Simulation summary

DFT-r2SCAN run on In2Ga2AsP3 in R3m finished: theoretical density = 4.676 g/cc, average nearest-neighbor distance = 2.387 Å, unit cell dimension a = 4.040 Å, lattice constant c = 40.48 Å, average P nearest-neighbor distance = 2.241 Å, average As nearest-neighbor distance = 2.337 Å
DFT-r2SCAN run on In4Ga2P3As3 in P3m1 finished: mean atomic volume = 25.2 Å³/atom
LDA+U run on SrCu2O2 in I41/amd finished: mean atomic volume = 13.6 Å³/atom
vdW-DF2 run on zinc-blende GaSb in F-43m, +6.75% shear strain between [110] and [001] finished: strain energy = 11.84 meV per atom, shearing stress (τ) = 1.761 GPa
rSCAN run on In2Sb2TeS3Se2 in Pm finished: average electron effective mass = 0.23 m_0
RS-DDH run on KAlGeO4 in I-4, in the KAlSiO4 lattice finished: calculated minimum direct energy gap = 8.323 eV
PET-OMAD-S (machine-learned potential) run on orthorhombic tin monosulfide in Pnma, under 4.5 GPa pressure finished: bulk elastic modulus = 66 GPa [experiment: SnS (Pnma): bulk modulus = 36.6 GPa (synchrotron powder XRD under pressure)]
DFT-HSE06 run on Ge5Si in I-4m2, +0.8% equibiaxial strain in (001) finished: calculated minimum direct energy gap = 0.978 eV, strain energy = 0.674 meV per atom, average in-plane stress (tensile positive) = 1.119 GPa
PET-OMAD-S (machine-learned potential) run on Al2CO in I-42d (remark: without LO-TO splitting) finished: highest-frequency Γ mode without LO–TO splitting = 795 1/cm
SCAN+rVV10 run on delafossite YCuO2 in R-3m finished: mean atomic volume = 15.2 Å³/atom
DFT-r2SCAN run on BaSrAuAs in F-43m finished: average electron effective mass = 0.16 m_0
AM05 run on NiAs-type barium oxide in P63/mmc finished: mean atomic volume = 20.2 Å³/atom
DFT-PBEsol run on Cu2ZnSiSSe3 in Cm, +1.6% biaxial strain in the (001) plane finished: mean atomic volume = 20.1 Å³/atom
PBEsol+D3 run on Ba2AuP in Fm-3m finished: bulk elastic modulus = 45 GPa
PET-OMat-S (machine-learned potential) run on Al3PAsSb in Imm2 (remark: without LO-TO splitting) finished: highest-frequency Γ mode without LO–TO splitting = 392 1/cm
DFT-HSE06 run on rubidium hexafluoroiridate(V) (RbIrF6) in R-3m, in the KIrF6 lattice finished: largest atomic spin magnetic moment = 1.123 μ_B